DFT results

compound; symmetry; method; result; measured
Rb2PbCl6 (rubidium hexachloroplumbate); Fm-3m; DFT-HSE06; calculated minimum direct energy gap 2.28 eV; -
Tl2ZnSnSe4; I-4; HSEsol; "calculated minimum direct energy gap 2.39 eV; calculated density 6.55 g cm⁻³; energy above the lowest-energy combination of other phases 44 meV atom⁻¹"; -
K3Ag3As2; R-3m; HSEsol; "calculated minimum direct energy gap 1.67 eV; calculated density 4.51 g cm⁻³; energy above the lowest-energy combination of other phases -50 meV atom⁻¹"; -
Na2SnO3 (sodium stannate); C2/m; DFT-HSE06; calculated minimum direct energy gap 4.50 eV; Na2SnO3 (C2/c): band gap 4.2 eV (powder, diffuse reflectance at room temperature)
CsZnP; P63/mmc; DFT-HSE06; calculated minimum direct energy gap 1.48 eV; -
SrCa2MoO6; P-1; r²SCANh; "calculated minimum direct energy gap 3.76 eV; calculated density 4.14 g cm⁻³; energy above the lowest-energy combination of other phases 58 meV atom⁻¹"; -
CsAgF5; P4/nmm; DFT-r2SCAN; calculated minimum direct energy gap 0.20 eV; -
MgAs2Br2; P-3m1; DFT-HSE06; calculated minimum direct energy gap 1.98 eV; -
NaSrBO3 (sodium strontium orthoborate); P21/c; DFT-HSE06; calculated minimum direct energy gap 5.69 eV; -
HgW2Se4; P-3m1; DFT-HSE06; calculated minimum direct energy gap 1.13 eV; -
TlScS2; P63/mmc; DFT-HSE06; "calculated minimum direct energy gap 2.86 eV; calculated density 5.53 g cm⁻³; energy above the lowest-energy combination of other phases 26 meV atom⁻¹"; -
Na2BeO2 (sodium beryllate); Ibam; DFT-r2SCAN; calculated minimum direct energy gap 4.73 eV; -
α-bismuth monobromide; -; DFT-HSE06; calculated minimum direct energy gap 1.01 eV; band gap 0.26 eV (4.2 K, scanning tunnelling spectroscopy away from step edges)
Bi2Ni5O12; C2/m; DFT-HSE06; calculated minimum direct energy gap 1.65 eV; -
C4N4S; Cm; r²SCAN+D4; calculated minimum direct energy gap 3.54 eV; -
CaMgTe2; P3m1; DFT-HSE06; calculated minimum direct energy gap 2.50 eV; -
KV3O5; P1; r²SCAN+U; calculated minimum direct energy gap 0.99 eV; -
RbCuFeF7; Pc; r²SCAN+U; calculated minimum direct energy gap 1.30 eV; -
Li2ZrSiO5; P4/nmm; DFT-HSE06; calculated minimum direct energy gap 6.77 eV; -
half-Heusler LuPdSb; F-43m; DFT-HSE06; calculated minimum direct energy gap 1.11 eV; -
HgBrCl; Pnma; DFT-HSE06; calculated minimum direct energy gap 3.64 eV; -
Cs5Co2O7; Fmm2; r²SCAN+U; calculated minimum direct energy gap 1.12 eV; -
K2AgP; Cmcm; HSEsol; "calculated minimum direct energy gap 1.86 eV; calculated density 3.28 g cm⁻³; energy above the lowest-energy combination of other phases -41 meV atom⁻¹"; -
LaBiV2O8; I-4m2; DFT-HSE06; calculated minimum direct energy gap 4.68 eV; -
C2O2S3; P21; r²SCAN+D4; calculated minimum direct energy gap 3.11 eV; -
NaLu3O4Cl2; Cmcm; DFT-PBE; calculated minimum direct energy gap 2.23 eV; -
TlBaBiF6; P-6; HSEsol; "calculated minimum direct energy gap 4.86 eV; calculated Eg^SOC 4.37 eV; calculated density 7.62 g cm⁻³; energy above the lowest-energy combination of other phases 30 meV atom⁻¹"; -
KAs; P212121; DFT-HSE06; calculated minimum direct energy gap 1.37 eV; -
LiAlPoTe; I212121; HSEsol; "calculated minimum direct energy gap 2.59 eV; calculated density 5.03 g cm⁻³; energy above the lowest-energy combination of other phases 1 meV atom⁻¹"; -
LiBaBi; Pnma; DFT-HSE06; calculated minimum direct energy gap 0.92 eV; -
KPt2Se3; R-3m; DFT-HSE06; calculated minimum direct energy gap 1.50 eV; -
Lu4B2O9; P1; DFT-HSE06; "calculated minimum direct energy gap 6.20 eV; calculated density 7.92 g cm⁻³; energy above the lowest-energy combination of other phases 54 meV atom⁻¹"; -